Computed values

r2SCAN meta-GGA run on monoclinic Cd4SeTe3 in Pm, #6 finished: calculated largest energy gap near the Fermi level = 0.847 eV, calculated occupied-unoccupied gap = 0.847 eV
TPSSh run on monoclinic Cu2CoCrO4 in C2/m, #12, Cl_O (next to 3 Co and 1 Cu), 1 in 16 finished: calculated largest energy gap near the Fermi level = 0.892 eV, calculated occupied-unoccupied gap = 0.000 eV
r2SCAN meta-GGA run on chalcostibite CuSbS2 in Pnma, Ag substituting for Sb, 1 in 8 finished: calculated largest energy gap near the Fermi level = 0.769 eV, calculated occupied-unoccupied gap = 0.000 eV; vs observed: undoped CuSbS2 (Pnma): band gap = 1.5 eV (approximate)
HSE06 hybrid DFT run on Hf3PtS8, neutral Pt-on-Hf antisite (site 1 of 2) in a sheet, 36-atom cell finished: calculated largest energy gap near the Fermi level = 2.134 eV, calculated occupied-unoccupied gap = 2.134 eV
HISS run on tetragonal MgAg2SnS4 in P-42m, #111, Se_S, 1 in 16 finished: calculated largest energy gap near the Fermi level = 2.137 eV, calculated occupied-unoccupied gap = 2.137 eV
HSE06+SOC run on hexagonal thallium bromide (TlBr) in P6_3/mmc, #194 finished: calculated largest energy gap near the Fermi level = 2.572 eV, calculated occupied-unoccupied gap = 2.572 eV; vs observed: TlBr (cubic, Pm-3m): band gap = 2.68 eV (298 K)
HSE06 hybrid DFT run on CdRhF6 in R-3, neutral Rh vacancy, 32-atom cell finished: calculated largest energy gap near the Fermi level = 1.863 eV, calculated occupied-unoccupied gap = 0.000 eV, total magnetization of the cell = 7 μ_B, largest atomic spin magnetic moment = 0.882 μ_B
AM05 run on monoclinic Ba2P7Br in P2_1/m, #11, As_P (site 5 of 5), 1 in 28 finished: calculated largest energy gap near the Fermi level = 1.584 eV, calculated occupied-unoccupied gap = 1.584 eV
HSE06 hybrid DFT run on orthorhombic CuHgSI in Pna2_1, #33 finished: calculated largest energy gap near the Fermi level = 1.751 eV, calculated occupied-unoccupied gap = 1.751 eV
revPBE0 run on orthorhombic YSc2In3N6 in Pmmm, #47 finished: calculated largest energy gap near the Fermi level = 1.808 eV, calculated occupied-unoccupied gap = 1.808 eV
HSE06 hybrid DFT run on orthorhombic SrTiSi2O7 in Cmcm, #63, Sb_Si, 1 in 8 finished: calculated largest energy gap near the Fermi level = 1.972 eV, calculated occupied-unoccupied gap = 1.972 eV, total magnetization of the cell = 1 μ_B, largest atomic spin magnetic moment = 0.181 μ_B
r²SCAN+SOC run on monoclinic Mg2Pb2S3Se in Pm, #6 finished: calculated largest energy gap near the Fermi level = 0.872 eV, calculated occupied-unoccupied gap = 0.872 eV
r2SCAN meta-GGA run on orthorhombic cadmium metastannate (CdSnO3) in Pnma, #62, Ga_Sn, 1 in 8 finished: calculated largest energy gap near the Fermi level = 1.627 eV, calculated occupied-unoccupied gap = 0.000 eV; vs observed: undoped CdSnO3 (Pnma): band gap = 3.0 eV (powder)
r²SCAN+D3(BJ) run on LiZrPdIn in F-43m finished: calculated largest energy gap near the Fermi level = 0.731 eV, calculated occupied-unoccupied gap = 0.731 eV
r2SCAN meta-GGA run on orthorhombic ScGa2AlN4 in Amm2, #38, neutral v_Al, 32-atom cell finished: calculated largest energy gap near the Fermi level = 1.204 eV, calculated occupied-unoccupied gap = 0.043 eV
LC-ωPBE run on tetragonal zircon bismuth vanadate in I4_1/amd, #141 finished: calculated largest energy gap near the Fermi level = 8.606 eV, calculated occupied-unoccupied gap = 8.606 eV
PBE0-1/3 run on GaAl7Sb8 in P3m1, Ti substituting for Al (site 3 of 7), 1 in 21 (remark: doubtful) finished: calculated largest energy gap near the Fermi level = 1.663 eV, calculated occupied-unoccupied gap = 1.663 eV
HSEsol run on orthorhombic MgZrN2 in Pnma, #62 finished: calculated largest energy gap near the Fermi level = 2.391 eV, calculated occupied-unoccupied gap = 2.391 eV
HSE06+D3(BJ) run on monoclinic CaP2O4H4 in C2/c, #15 finished: calculated largest energy gap near the Fermi level = 7.062 eV, calculated occupied-unoccupied gap = 7.062 eV
DFT-LDA run on triclinic HgGaAlS3Se in P1, #1 finished: calculated largest energy gap near the Fermi level = 1.433 eV, calculated occupied-unoccupied gap = 1.433 eV
HSE06 hybrid DFT run on rhombohedral NaAg2AlF6 in R-3, #148 finished: calculated largest energy gap near the Fermi level = 4.456 eV, calculated occupied-unoccupied gap = 4.456 eV
HISS run on orthorhombic cobalt phosphosulfide (CoPS) in Pmn2_1, #31 finished: calculated largest energy gap near the Fermi level = 1.620 eV, calculated occupied-unoccupied gap = 1.620 eV; vs observed: CoPS (pyrite-type derivative, tetragonal): band gap = 0.4 eV (298 K)
TPSS run on tetragonal Sc2InAl2N5 in I4mm, #107 finished: calculated largest energy gap near the Fermi level = 0.735 eV, calculated occupied-unoccupied gap = 0.735 eV
r2SCAN meta-GGA run on hexagonal Ca3NSb in P6_3/mmc, #194 finished: calculated largest energy gap near the Fermi level = 0.958 eV, calculated occupied-unoccupied gap = 0.958 eV
HSE06 hybrid DFT run on triclinic KTiPSe5 in P-1, #2 finished: calculated largest energy gap near the Fermi level = 1.786 eV, calculated occupied-unoccupied gap = 1.786 eV
DSH run on monoclinic InGa7P5As3 in Pm, #6, neutral O_i, 32-atom cell finished: calculated largest energy gap near the Fermi level = 1.922 eV, calculated occupied-unoccupied gap = 1.922 eV
optB88-vdW run on Al7As4Sb3 in Cm finished: calculated largest energy gap near the Fermi level = 0.893 eV, calculated occupied-unoccupied gap = 0.893 eV; vs observed: Al7As4Sb3 (alloy, F-43m): band gap = 1.64 eV (film, photocurrent spectrum)
N12-SX run on hexagonal YGaO3 in P6_3cm, #185, Fe_Ga, 1 in 6 (remark: doubtful) finished: calculated largest energy gap near the Fermi level = 2.685 eV
HSE06 hybrid DFT run on Pb4Sn3Se2Te5 in Cm finished: calculated largest energy gap near the Fermi level = 0.621 eV, calculated occupied-unoccupied gap = 0.621 eV
DFT (PBEsol) run on Mg2CdHgTe4 in I-4, P substituting for Te, 1 in 16 finished: calculated largest energy gap near the Fermi level = 1.107 eV, calculated occupied-unoccupied gap = 0.000 eV
DD-r²SCANH run on thortveitite-type scandium pyrogermanate finished: calculated largest energy gap near the Fermi level = 7.777 eV, calculated occupied-unoccupied gap = 7.777 eV
M06-SX run on monoclinic PbCdOCl2 in P2_1/c, #14, neutral Cd_Pb, 40-atom cell finished: calculated largest energy gap near the Fermi level = 4.155 eV, calculated occupied-unoccupied gap = 4.155 eV